Simulation summary

r2SCAN+rVV10 predicts that a nanosheet of ordered Hf₀.₂₅Zr₀.₇₅S₂ (space group No. 166) (3-layer slab) has a calculated minimum direct band gap of 1.332 eV. EAM (force field) gives Fe4 Ni1 (space group No. 166) a C11 of 136.4 GPa, a C12 of 110.4 GPa, a C13 of 47.93 GPa, a C33 of 150.2 GPa and a C44 of -11.85 GPa. vdW-DF2 predicts that the (001) surface of Au5Zn2Al2 (space group C2/m) (20.7 Å film) (remark: doubtful: it includes the strain energy of another functional's geometry) has a γ_surf of 0.26 J/m². r2SCAN meta-GGA predicts that Mo2 Ta1 Ti1 W2 (space group No. 139) has a DOS within ~0.4 eV of EF of 0.782 states/eV per atom, an isotropic shear modulus μ (Hill approximation) of 73.95 GPa, an E_Hill of 201.7 GPa, an E_mix (ref. TaW₃Mo₂ and TaTi₃Mo₂, both P4/mmm) of -36.66 meV per atom, a Poisson's ratio (Hill) of 0.364 and a longitudinal sound velocity vl (polycrystalline) of 5.032 km/s. r2SCAN+D3(BJ)-ATM gives germanium substituting for silicon (GeSi) in Si1 Ti2 (space group No. 140) (1 out of 8) a DOS within ~0.4 eV of EF of 0.547 states/eV per atom. vdW-DF-C09 predicts that Zr4Ti4Cu3Ag (space group Cm) (remark: doubtful: it includes the strain energy of another functional's geometry) has a formation energy of -0.09 eV atom⁻¹. r2SCAN+SOC predicts that mercury substituting for cadmium (HgCd) (next to 4 S) in Cd2 S2 Te1 Zn1 (space group No. 156) (1 out of 8) has a calculated highest occupied to lowest unoccupied eigenvalue gap of 0.000 eV. HSE06 hybrid DFT gives the (110) face of Bi3 S6 Sb1 (space group No. 36) (thickness t = 8.5 Å) a mean nearest-neighbour distance of 2.512 Å, a distance between the top and bottom atomic planes of the slab of 6.853 Å and a shortest interatomic distance d_min of 2.371 Å. HSE06 hybrid DFT predicts that the (101̄0) face of In2 Mg1 P2 (space group No. 194) (thickness t = 6.8 Å) has a workfunction of 5.06 eV. optB88-vdW gives a neutral Te vacancy in VPt2Se4Te2 (space group C2/m) (27-atom cell, from the pure elements) (remark: doubtful: it includes the strain energy of another functional's geometry) a defect formation enthalpy ΔHf of 1.67 eV. AM05 gives Br1 K3 O1 (space group No. 127) (remark: doubtful: it includes the strain energy of another functional's geometry) a formation energy of -1.47 eV atom⁻¹. r2SCAN+rVV10 gives Mo1 Nb2 Ni1 (space group No. 123) a DOS within ~0.2 eV of EF of 0.913 states/eV per atom and an average band velocity magnitude at EF of 3.317 10⁵ m/s. r2SCAN meta-GGA gives a neutral Ti vacancy in TiTaNbIr (space group F-43m) (32-atom cell) a DOS within ~0.4 eV of EF of 0.783 states/eV per atom. HSE06 hybrid DFT predicts that Ni3 Rh1 Sb4 Sr2 (space group No. 115) has a DOS within ~0.4 eV of EF of 0.448 states/eV per atom. DFT-LDA predicts that Sb substituting for S (site 5 of 6) in anorpiment (As2S3) (space group P-1) (1 in 24) has a net spin magnetic moment per cell of 1 μ_B and a max. atomic spin moment ms of 0.278 μ_B. HSE06 hybrid DFT predicts that cadmium substituting for aluminum (CdAl) (site 2 of 2) in Al2 As5 B2 In1 (space group No. 8) (1 out of 6) has a calculated widest gap in the density of states around EF of 0.290 eV and a calculated highest occupied to lowest unoccupied eigenvalue gap of 0.000 eV. DFT (PBEsol) predicts that Ga2 Pt2 Zn1 (space group No. 127) has a lowest optical phonon frequency at Γ (imaginary shown as negative) of 60.05 1/cm. HSE06 hybrid DFT predicts that tin substituting for germanium (SnGe) (9-fold site) in Ge5 Pt5 Ta4 (space group No. 1) (1 out of 10) has a calculated widest gap in the density of states around EF of 1.625 eV and a calculated highest occupied to lowest unoccupied eigenvalue gap of 1.625 eV. HSE06 hybrid DFT gives Ni substituting for Li in Li2CuAsS4 (space group I-42m) (1 in 8) a calculated widest gap in the density of states around EF of 1.070 eV, a net spin magnetic moment per cell of 1 μ_B and a max. atomic spin moment ms of 0.928 μ_B. r2SCAN+D3(BJ) predicts that the (112̄0) face of Al1 Ba2 Pt2 (space group No. 166) (thickness t = 8.7 Å) has a γ_surf of 0.77 J/m². HSE06 hybrid DFT gives the (110) surface of YTaO4 (space group Pmn21) (9.7 Å film) (remark: doubtful: the cells may differ in a second way, such as a distortion that only some of them made, so their differences needn't come from the stated change) a calculated minimum direct band gap of 4.680 eV. Experimentally, bulk YTaO4 (C2/c) has a band gap of 5.0 eV (transmittance). MACE-MPA-0 (machine-learned potential) gives Bi3 Mn2 (space group No. 167) a C44 of 31.22 GPa, a Poisson's ratio (Hill) of 0.313, a longitudinal sound velocity vl (polycrystalline) of 2.863 km/s, an isotropic aggregate VS of 1.495 km/s and a Debye temperature ΘD from the average sound velocity of 169.9 K. HSE06 hybrid DFT predicts that ordered Mg₀.₂Zn₀.₈Se (space group No. 82) has a unit-cell edge length a of 9.092 Å, a c of 5.755 Å, a theoretical density of 4.752 g/cc, a mean nearest-neighbour distance of 2.480 Å and a shortest interatomic distance d_min of 2.470 Å. DFT (PBEsol) predicts that a neutral Ta vacancy (site 1 of 2) in LuScTa2O8 (space group C2) (24-atom cell) has a net spin magnetic moment per cell of 5 μ_B and a max. atomic spin moment ms of 0.951 μ_B.